When RuPbS4 in Cmmm (on the lattice of RuPtS4) is calculated with SCAN, the DOS within ~0.2 eV of EF is 0.733 states/eV per atom.
We ran DFT-PBE on Ga₂PSb in P3m1, #156 (biaxially strained by -1% in the (0001) plane) and found that its unit-cell parameter a is 4.090 Å, its unit-cell parameter c is 6.860 Å, its D_calc is 4.882 g/cm^3, its ⟨dNN⟩ is 2.459 Å, its minimum first-shell distance around P is 2.390 Å and its longest P bond length in the first coordination shell is 2.470 Å.
We ran DFT-PBE on BaSrMn2O6 in P-6m2 (+1.2% uniaxial strain along [1-100]) (remark: not the ground state; doubtful: the gap is so narrow that the bands may be inverted) and found that its hole effective mass (harmonic mean over directions) is 3.063 m_0.
We ran hybrid DFT (HSE06) on β-germanium nitride in P6₃/m, #176 and found that its calculated direct gap Eg,dir is 3.515 eV.
When Ni₆SbSe₂ in I4mm, #107 is calculated with DFT-PBEsol, the average volume per atom is 13.7 A^3/atom.
When cubic CsPbBr3 in Pm-3m is calculated with DFT-PBEsol, the calculated direct gap Eg,dir is 1.447 eV.
When Zn₃CdSSe₃ in R3m, #160 (+1% axial strain in the [1-100] direction) is calculated with SevenNet-l3i5 (machine-learned potential), the average volume per atom is 24.3 A^3/atom.
We ran MACE-MPA-0 (machine-learned potential) on Ni₂Pd₂GeSi₃ in Pm, #6 (remark: without LO-TO splitting) and found that its ω_max(Γ) is 356 cm^-1.
We ran DFT (r2SCAN) on a two-dimensional (2D) nanosheet of InCuAsCl (remark: doubtful) and found that its work function Φ is 4.24 eV.
When TiSnLaKO₆ in F-43m, #216 is calculated with PW91, the calculated direct gap Eg,dir is 3.055 eV.
We ran GLLB-SC on zinc-blende copper(I) chloride (+2% axial strain in the [001] direction) and found that its calculated direct gap Eg,dir is 2.571 eV. In the lab, unstrained CuCl (F-43m) shows a band gap of 3.4 eV (direct).
When CuYOS in Pmm2, #25 (external pressure of 20 GPa) is calculated with DFT-PBEsol, the average volume per atom is 14.3 A^3/atom.
We ran DFT (r2SCAN) on bcc antimony and found that its bulk modulus B is 64 GPa. Experimentally, Sb (trigonal, R-3m) has a bulk modulus of 40.4 GPa (single crystal, 295 K, Reuss value from single-crystal elastic constants).
We ran DFT-PBE on marcasite-type RuSb2 in Pnnm (+0.75% biaxial strain in the (100) plane) and found that its lowest optical-branch frequency at the BZ center (negative for an imaginary mode) is 84.53 cm^-1.
We ran DFT-PBE on NaInO2 in R-3m and found that its ε∞ (isotropic average) is 3.943 and its directionally averaged long-wavelength refractive index is 1.986.
When Al₃LuO₆ in R3, #146 is calculated with DFT (r2SCAN), the E_form is -3.42 eV per atom.
When Mn₃CsP₅O₁₉ in Cm, #8 is calculated with PBE+U, the largest local magnetic moment (spin contribution) is 3.130 μ_B.
We ran DFT-PBE on ScBiAl2O6 in R32 and found that its hole effective mass (harmonic mean over directions) is 1.332 m_0.
We ran PBE+D3(BJ) on LuAuSn in F-43m (+1.6% uniaxial strain along [001]) and found that its DOS within ~0.2 eV of EF is 0.080 states/eV per atom.
When Ti₂TaBa₃O₉ in P4/mmm, #123 (+2% (001) biaxial strain, out-of-plane dimension fixed) is calculated with DFT-PBEsol, the DOS within ~0.4 eV of EF is 0.194 states/eV per atom, the E_strained − E_unstrained is 12.85 meV atom⁻¹ and the direction-averaged in-plane stress σip (positive for tension) is 7.923 GPa.
We ran DFT-PBE on rock-salt tin arsenide (remark: doubtful) and found that its DOS within ~0.2 eV of EF is 0.332 states/eV per atom.
When Si₄C₃Ge in Pmm2, #25 (external pressure of 8 GPa) is calculated with rev-vdW-DF2, the unit-cell parameter a is 2.763 Å, the unit-cell parameter b is 2.972 Å, the unit-cell parameter c is 12.26 Å, the D_calc is 3.645 g/cm^3, the ⟨dNN⟩ is 1.941 Å and the minimum first-shell distance around Si is 1.805 Å.
We ran DFT-PBEsol on Cd₂SeTe in P-6m2, #187 and found that its DOS within ~0.2 eV of EF is 0.163 states/eV per atom and its Fermi velocity averaged over the Fermi surface is 4.101 10⁵ m/s.
We ran PBE+U on NiSrC₂O₆ in R-3m, #166 and found that its largest local magnetic moment (spin contribution) is 1.820 μ_B.
When Zr₃Si₅C₈ in P-4, #81 (biaxially strained by +1.5% in the (100) plane) is calculated with DFT (LDA), the calculated energy band gap is 0.28 eV.
When Ti₆SeS₅ in P-6m2, #187 (biaxially strained by +1.5% in the (0001) plane) is calculated with DFT-PBEsol, the average volume per atom is 14.9 A^3/atom.
When Rh₃Si₂ in P-3m1, #164 (biaxially strained by -1% in the (0001) plane) is calculated with MACE-MPA-0 (machine-learned potential), the lowest optical-branch frequency at the BZ center (negative for an imaginary mode) is 174.7 cm^-1.
When BiSrO₂Br in Cmcm, #63 is calculated with DFT-PBEsol, the Hill shear modulus is 21.77 GPa, the aggregate Young's modulus Y (VRH) is 55.79 GPa, the Hill-averaged Poisson ratio is 0.281, the polycrystalline longitudinal elastic wave velocity vl is 3.299 km/s and the S-wave velocity of the polycrystalline material is 1.820 km/s.
When LuSi2TaO8 in I-4m2 is calculated with r2SCAN+D3(BJ)-ATM (remark: without LO-TO splitting), the ω_max(Γ) is 1078 cm^-1.
When Rh₂CuO₄ in Fd-3m, #227 is calculated with DFT-PBE, the largest local magnetic moment (spin contribution) is 0.244 μ_B. As measured, Rh2CuO4 (tetragonally distorted spinel, I41/amd) has an ordered moment of 0.56 μB (powder, for Cu, 4 K, neutron scattering).
We ran DFT (r2SCAN) on a two-dimensional (2D) nanosheet of Pt₄SeS₇ (biaxially strained in plane by +0.5%) and found that its ⟨dNN⟩ is 2.401 Å, its vertical height h between the lowest and highest atoms is 2.648 Å, its minimum first-shell distance around Se is 2.497 Å and its longest Se bond length in the first coordination shell is 2.497 Å.
When NbTiN₂ in R-3m, #166 is calculated with PW91, the E_form is -1.64 eV per atom.